With r2SCAN, we obtain for monoclinic CsMgTeBr (space group P2₁/c) a density of 3.90 g/cm³, an energy above competing phases of 47 meV/atom and a cohesive energy of 2.99 eV/atom. With r2SCAN, we obtain for cubic Hf₃₂C₃₁ (space group Pm3̄m) a net moment of 0.00 μB/atom. With r2SCAN+U, we obtain for HgMoO4 (space group I41/a) a volume of 13.0 Å³/atom. In the lab, HgMoO4 (C2/c) shows a volume of 13.58 Å³/atom (diffraction). With RPBE, we obtain for the (001) face of tetragonal V₈GeSi₉As₆ (space group P4mm) (slab: large) an adsorption energy of H by RPBE of -0.12 eV, an adsorption energy of S by RPBE of -0.96 eV and an adsorption energy of H less that of S by RPBE of 0.84 eV. With r2SCAN+U, we obtain for monoclinic Mg₇Fe₂O₉ (space group C2) an energy of formation of -2.68 eV/atom. Calculations on cubic MoTc₂Si (space group Fm3̄m) with r2SCAN yield a volume of 13.9 Å³/atom. With r2SCAN, we obtain for orthorhombic KC₃ON₄H (space group Fdd2) an energy of formation of -0.47 eV/atom. Calculations on Li20Al4H7F25 (space group Cm) with HSE06 yield a theoretical least direct gap of 6.24 eV. With r2SCAN, we obtain for the (101) face of FeB-type titanium monoboride a surface energy of 3.04 J/m2. Calculations on triclinic FeW₄(N₃)₂₃NBr (space group P1) with r2SCAN+rVV10 yield a density of 2.74 g/cm³, an energy above competing phases of 657 meV/atom and a cohesive energy of 4.42 eV/atom. With r2SCAN, we obtain for SrSm3Si4 (space group Cmcm) a mean energy of a set of vacancies of 1.65 eV. With PBEsol, we obtain for the (100) surface of Co2BeAl (space group Fm-3m) (no spin) a surface energy of 3.01 J/m2.